First-principles data

According to DFT (LDA), CsCl-type ZrRh has a DOS within ~0.2 eV of E_F of 0.964 states/eV per atom and a Fermi-surface average of v_F of 5.426 10⁵ m/s.
At the WC level, B2 MgLu shows a DOS within ~0.2 eV of E_F of 1.131 states/eV per atom, a Fermi-surface average of v_F of 3.480 10⁵ m/s, a free-carrier plasma energy averaged over all directions of 4.596 eV and a ρ_0λ averaged over transport directions of 10.21 10⁻¹⁶ Ω m².
At the DFT (LDA) level, trigonal NbReS2Se2 (P3m1) shows a DOS within ~0.2 eV of E_F of 0.772 states/eV per atom.
At the DFT-PBE level, MoReSe4 (P-6m2) shows a DOS within ~0.2 eV of E_F of 0.544 states/eV per atom.
According to DFT-PBE, D022-TiGa3 (under uniaxial strain of -2% in the [110] direction) has a DOS within ~0.2 eV of E_F of 0.353 states/eV per atom, a Fermi-surface average of v_F of 5.670 10⁵ m/s, an elastic strain energy of 5.326 meV/atom and a uniaxial normal stress (compression negative) of -5.168 GPa.
According to DFT-PBEsol, rutile ruthenium(IV) oxide has a DOS within ~0.2 eV of E_F of 0.568 states/eV per atom, a free-carrier plasma energy averaged over all directions of 3.644 eV, a bare in-plane plasma frequency ω_p,ab of 3.621 eV, a Drude plasma energy ħω_p along the c axis of 3.689 eV, a ρ_0λ averaged over transport directions of 11.63 10⁻¹⁶ Ω m² and a basal-plane ρλ of 12.08 10⁻¹⁶ Ω m². Measurements on it find a plasma energy of 5.22 eV (Drude term of Drude-Lorentz fit, bulk) and a plasma energy of 3.16 eV (in the basal plane, for light polarised along a, at 10 K and at room temperature, from optical reflectivity, on a single crystal).
According to LAK, monoclinic Ti5CN4 (C2/m) has a DOS within ~0.2 eV of E_F of 0.348 states/eV per atom.
According to DFT-PBEsol, tetragonal Fe2RhPd (P4/mmm) (remark: not the ground state) has a DOS within ~0.2 eV of E_F of 1.101 states/eV per atom, a Fermi-surface average of v_F of 3.077 10⁵ m/s, a spin polarization around the Fermi energy of -22.38 % and a max. atomic spin moment m_s of 2.866 Bohr magnetons.
According to DFT-PBE, orthorhombic CuInOS (Pmm2) (at the lattice parameters of NaInOS) has a DOS within ~0.2 eV of E_F of 0.272 states/eV per atom and a Fermi-surface average of v_F of 2.511 10⁵ m/s.
At the SCAN level, orthorhombic NiCu3 (Cmmm) (under 3 GPa) shows a DOS within ~0.2 eV of E_F of 0.479 states/eV per atom and a Fermi-surface average of v_F of 5.813 10⁵ m/s.
According to DFT-PBEsol, tetragonal SrCdVO4 (I4mm) has a DOS within ~0.2 eV of E_F of 0.355 states/eV per atom, a spin polarization around the Fermi energy of 78.85 % and a max. atomic spin moment m_s of 0.760 Bohr magnetons.
At the DFT (r2SCAN) level, trigonal Sn3Bi2 (P-3m1) (remark: doubtful) shows a DOS within ~0.2 eV of E_F of 0.421 states/eV per atom.
At the r2SCAN+SOC level, NiAs-type nickel bismuthide (P63/mmc) (under uniaxial strain of +1% in the [0001] direction) shows a DOS within ~0.2 eV of E_F of 0.658 states/eV per atom, a Fermi-surface average of v_F of 5.334 10⁵ m/s, an elastic strain energy of 0.435 meV/atom and a uniaxial normal stress (compression negative) of 0.743 GPa.
According to DFT (r2SCAN), tetragonal ScCu2 (I4/mmm) has a DOS within ~0.2 eV of E_F of 0.363 states/eV per atom and a Fermi-surface average of v_F of 5.305 10⁵ m/s.
According to DFT-PBEsol, tetragonal AgCoAl (I4mm) (+4.5% equibiaxial strain in (001)) has a DOS within ~0.2 eV of E_F of 0.523 states/eV per atom, an elastic strain energy of 25.23 meV/atom and a mean biaxial stress (tension positive) of 6.584 GPa.
At the DFT-PBEsol level, tetragonal Fe6GaSn (P4/mmm) (under 15 GPa) shows a DOS within ~0.2 eV of E_F of 0.609 states/eV per atom, a spin polarization around the Fermi energy of -51.01 % and a max. atomic spin moment m_s of 2.272 Bohr magnetons.
At the DFT-PBEsol level, WMoP2Br2 (P-6m2) shows a DOS within ~0.2 eV of E_F of 0.788 states/eV per atom.
According to DFT (LDA), V2NbN3 (P-6) (+2.25% biaxial strain in the (0001) plane, other dimensions held) has a DOS within ~0.2 eV of E_F of 0.271 states/eV per atom, an elastic strain energy of 22.50 meV/atom and a mean biaxial stress (tension positive) of 16.20 GPa.
At the DFT-PBEsol level, antiperovskite La3AlC (applied [110]–[001] shear of +3.6%) shows a DOS within ~0.2 eV of E_F of 0.794 states/eV per atom, an elastic strain energy of 3.626 meV/atom and a tangential stress of 1.215 GPa.
According to DFT-PBE, rhombohedral RuNiSi4 (R-3m) (under 6 GPa) has a DOS within ~0.2 eV of E_F of 0.345 states/eV per atom.
At the vdW-DF-cx level, trigonal TiVCl6 (P-31m) shows a DOS within ~0.2 eV of E_F of 0.670 states/eV per atom, a spin polarization around the Fermi energy of 73.27 % and a max. atomic spin moment m_s of 1.828 Bohr magnetons.
According to DFT-PBE, tetragonal CoNiAl2 (P4/mmm) (at the lattice parameters of CoPtAl2) has a DOS within ~0.2 eV of E_F of 0.445 states/eV per atom, a Fermi-surface average of v_F of 5.039 10⁵ m/s, a spin polarization around the Fermi energy of 18.50 % and a max. atomic spin moment m_s of 0.656 Bohr magnetons.
According to DFT-PBE, tetragonal RuPb2 (P42/mnm) (remark: doubtful) has a DOS within ~0.2 eV of E_F of 0.317 states/eV per atom.
At the DFT-PBE level, Zr2TiPtSi4 (Pm) (+2% biaxial strain in the (001) plane, other dimensions held) shows a DOS within ~0.2 eV of E_F of 0.536 states/eV per atom, an elastic strain energy of 11.84 meV/atom and a mean biaxial stress (tension positive) of 5.426 GPa.
According to TPSS, tetragonal Ni2RuCuAl2 (P-4m2) (under 10 GPa) has a DOS within ~0.2 eV of E_F of 0.766 states/eV per atom.
At the DFT (r2SCAN) level, body-centered cubic sodium shows a DOS within ~0.2 eV of E_F of 0.444 states/eV per atom and a Fermi-surface average of v_F of 11.15 10⁵ m/s.
At the DFT-PBE level, Au3Cu3Sn2 (P-6m2) shows a DOS within ~0.2 eV of E_F of 0.282 states/eV per atom.
At the DFT-PBE level, orthorhombic ordered W0.5Mo0.5 (Cmme) shows a DOS within ~0.2 eV of E_F of 0.551 states/eV per atom.
At the DFT (r2SCAN) level, hexagonal vanadium diboride shows a DOS within ~0.2 eV of E_F of 0.380 states/eV per atom and a Fermi-surface average of v_F of 5.097 10⁵ m/s.
At the DFT-PBE level, orthorhombic VWN2 (Pmm2) shows a DOS within ~0.2 eV of E_F of 0.476 states/eV per atom and a Fermi-surface average of v_F of 4.001 10⁵ m/s.
At the DFT-PBEsol level, trigonal ordered Hf1.5Ti1.5C2 (P3m1) (under 16 GPa) shows a DOS within ~0.2 eV of E_F of 0.374 states/eV per atom.
According to GFN1-xTB (tight binding), monoclinic Si2CGe (Pm) (under 1.5 GPa) has a DOS within ~0.2 eV of E_F of 0.057 states/eV per atom.